Calculated properties

At the DFT-PBEsol level, L21 ScPt2Sn (remark: without LO-TO splitting) shows a highest phonon wavenumber at q = 0 (without LO–TO splitting) of 211 cm⁻¹.
At the DFT-PBEsol level, Ru2GeSi (space group P4/mmm) (remark: without LO-TO splitting) shows a highest phonon wavenumber at q = 0 (without LO–TO splitting) of 405 cm⁻¹.
According to vdW-DF2, ScInN2 (space group #166) (remark: without LO-TO splitting) has a highest phonon wavenumber at q = 0 (without LO–TO splitting) of 526 cm⁻¹.
According to rSCAN, B1 KF (external pressure of 10 GPa) (remark: without LO-TO splitting) has a highest phonon wavenumber at q = 0 (without LO–TO splitting) of 292 cm⁻¹. Measurements on KF (Fm-3m) at ambient pressure find a highest zone-centre phonon of 185.8 cm⁻¹.
At the DFT-PBEsol level, zinc-blende SiC (remark: without LO-TO splitting) shows a highest phonon wavenumber at q = 0 (without LO–TO splitting) of 786 cm⁻¹. When it is measured, the highest zone-centre phonon is 797.5 cm⁻¹ (3C (zinc blende), 292 K, FTIR reflectance).
According to PET-OMAD-S (machine-learned potential), LaAgPb2 (space group P4/nmm) (remark: without LO-TO splitting) has a highest phonon wavenumber at q = 0 (without LO–TO splitting) of 125 cm⁻¹.
According to PET-OMAD-S (machine-learned potential), In2GaN3 (space group #164) (remark: without LO-TO splitting) has a highest phonon wavenumber at q = 0 (without LO–TO splitting) of 541 cm⁻¹.
At the DFT-PBEsol level, LiAu2Al (space group #225) (remark: without LO-TO splitting) shows a highest phonon wavenumber at q = 0 (without LO–TO splitting) of 381 cm⁻¹.
At the DFT-PBEsol level, Al2PSb (space group P-4m2) (+1.2% uniaxial strain along [110]) (remark: without LO-TO splitting) shows a highest phonon wavenumber at q = 0 (without LO–TO splitting) of 381 cm⁻¹.
At the DFT-PBEsol level, wurtzite ZnO (external pressure of 8 GPa) (remark: without LO-TO splitting) shows a highest phonon wavenumber at q = 0 (without LO–TO splitting) of 572 cm⁻¹. In the lab, ZnO (P63mc) shows a highest zone-centre phonon of 552 cm⁻¹ (the silent B1 mode, at 10 K, by inelastic neutron scattering, on a single crystal).
At the DFT-PBEsol level, CaF2 (space group Fm-3m) (-1% biaxial strain in the (111) plane) (remark: without LO-TO splitting) shows a highest phonon wavenumber at q = 0 (without LO–TO splitting) of 326 cm⁻¹. As measured, unstrained CaF2 (fluorite, Fm-3m) has a highest zone-centre phonon of 323 cm⁻¹ (single crystal, 300 K, Raman spectroscopy).
At the DFT-PBEsol level, gamma-TiAl (space group #123) (external pressure of 6 GPa) (remark: without LO-TO splitting) shows a highest phonon wavenumber at q = 0 (without LO–TO splitting) of 339 cm⁻¹.
According to PET-OMAD-S (machine-learned potential), ScAlN2 (space group #166) (remark: without LO-TO splitting) has a highest phonon wavenumber at q = 0 (without LO–TO splitting) of 675 cm⁻¹.
According to MACE-MPA-0 (machine-learned potential), LiRhO2 (space group R-3m) (remark: without LO-TO splitting) has a highest phonon wavenumber at q = 0 (without LO–TO splitting) of 776 cm⁻¹.
According to DFT-PBEsol, delafossite CuGaO2 (space group R-3m) (+2.4% biaxial strain in the (0001) plane) (remark: without LO-TO splitting) has a highest phonon wavenumber at q = 0 (without LO–TO splitting) of 692 cm⁻¹. As measured, unstrained CuGaO2 (rhombohedral delafossite, R-3m) has a highest zone-centre phonon of 729 cm⁻¹ (Raman spectroscopy).
At the PET-OMAD-S (machine-learned potential) level, PtAs2 (space group Pa-3) (remark: without LO-TO splitting) shows a highest phonon wavenumber at q = 0 (without LO–TO splitting) of 275 cm⁻¹.
At the DFT (r2SCAN) level, WIr2Ag (space group #123) (remark: without LO-TO splitting) shows a highest phonon wavenumber at q = 0 (without LO–TO splitting) of 189 cm⁻¹.
According to DFT-PBEsol, BeHgZnTe3 (space group #156) (remark: without LO-TO splitting) has a highest phonon wavenumber at q = 0 (without LO–TO splitting) of 460 cm⁻¹.
According to PET-OMAD-S (machine-learned potential), MoB (space group #141) (remark: without LO-TO splitting) has a highest phonon wavenumber at q = 0 (without LO–TO splitting) of 659 cm⁻¹.
At the DFT-PBEsol level, InGa2N3 (space group #156) (remark: without LO-TO splitting) shows a highest phonon wavenumber at q = 0 (without LO–TO splitting) of 693 cm⁻¹.
According to DFT (r2SCAN), AgNiSn2 (space group #164) (remark: without LO-TO splitting) has a highest phonon wavenumber at q = 0 (without LO–TO splitting) of 206 cm⁻¹.
According to DFT (r2SCAN), Zr2TaC2N (space group #164) (remark: without LO-TO splitting) has a highest phonon wavenumber at q = 0 (without LO–TO splitting) of 636 cm⁻¹.
According to PET-OMAD-S (machine-learned potential), fluorite-type ScH2 (space group Fm-3m) (remark: without LO-TO splitting) has a highest phonon wavenumber at q = 0 (without LO–TO splitting) of 1193 cm⁻¹.
According to DFT-PBEsol, LaIr2 (space group #227) (remark: without LO-TO splitting) has a highest phonon wavenumber at q = 0 (without LO–TO splitting) of 202 cm⁻¹.